First-principles data

TiS<sub>2</sub> (I-42d, #122) | AM05 (remark: doubtful) | hole effective mass m<sub>h</sub>* harmonically averaged over directions: 3.243 m₀
AgGa<sub>3</sub> (Cmmm, #65) | SevenNet-l3i5 (machine-learned potential) (remark: doubtful: it relaxed to a cell whose proportions differ from the given one's by over 8%; without LO-TO splitting) | top zone-centre optical mode: 174 1/cm
Fe<sub>5</sub>Co<sub>2</sub> (Fmmm, #69) | PBE | unit cell dimension a: 2.837 Å | b lattice parameter: 4.030 Å | c lattice constant: 28.16 Å | mass per unit volume: 8.193 g/cm³ | mean distance to the closest neighbouring atom: 2.456 Å | d<sub>min</sub>(Fe–first shell): 2.453 Å
BaSrZr<sub>2</sub>O<sub>6</sub> (Amm2, #38) | PBE (remark: doubtful) | hole effective mass m<sub>h</sub>* harmonically averaged over directions: 1.305 m₀
wurtzite ZnS, input structure: wurtzite (B4) | r2SCAN | total energy with respect to the P63mc structure: 1.05 meV per atom
HfN (P6<sub>3</sub>/mmc, #194) | PBE | N(E<sub>F</sub>): 0.278 states/eV per atom
Tl<sub>2</sub>SbBi (P4/mmm, #123), under uniaxial strain of -1% in the [001] direction | optB88-vdW | calculated VBM–CBM gap: 0.00 eV
Pb<sub>2</sub>FeTaO<sub>6</sub> (P4/mmm, #123), (100) biaxial strain, ε = -1% | PBE | net magnetic moment μ: 0.41 Bohr magnetons per atom
FeSi-type RuSi (P2<sub>1</sub>3, #198) | PBE | lowest ω<sub>opt</sub>(Γ) (< 0 if imaginary): 159.2 1/cm
IrFe<sub>3</sub> (Cmmm, #65), at 4 GPa | LAK | net magnetic moment μ: 2.37 Bohr magnetons per atom
ordered Sc<sub>0.5</sub>Al<sub>0.5</sub>N (P4/mmm, #123) | LDA | shear modulus (VRH average): 187.0 GPa | Young's modulus (Voigt–Reuss–Hill average): 445.7 GPa | elastic modulus C<sub>11</sub>: 512.0 GPa | elastic modulus C<sub>12</sub>: 77.11 GPa | elastic modulus C<sub>13</sub>: 138.7 GPa
K<sub>5</sub>LiS<sub>3</sub> (P-62m, #189) | r2SCAN (remark: doubtful) | hole effective mass m<sub>h</sub>* harmonically averaged over directions: 6.382 m₀
KErH<sub>2</sub> (P-3m1, #164) | PBEsol | density of states within about 0.2 eV of the Fermi energy: 1.677 states/eV per atom | Fermi velocity averaged over the Fermi surface: 0.949 10⁵ m/s | spin polarization P close to the Fermi level: -64.05 % | max. atomic spin moment m<sub>s</sub>: 2.462 Bohr magnetons
monoclinic H<sub>2</sub>CdO<sub>2</sub>, under uniaxial strain of +2% in the [100] direction | HSE06@PBE | calculated VBM–CBM gap: 3.22 eV; vs experiment: H2CdO2 (P-3m1): band gap 4.45 eV (nanostructure, 40 nm, optical absorption)
VOF<sub>3</sub> (P4<sub>1</sub>, #76) | SCAN (remark: doubtful: it includes the strain energy of another functional's geometry) | total energy with respect to the Pnc2 structure: -94.14 meV per atom
Cr<sub>2</sub>MnSb<sub>3</sub> (P-3m1, #164) | PBEsol (remark: doubtful) | net magnetic moment μ: 1.35 Bohr magnetons per atom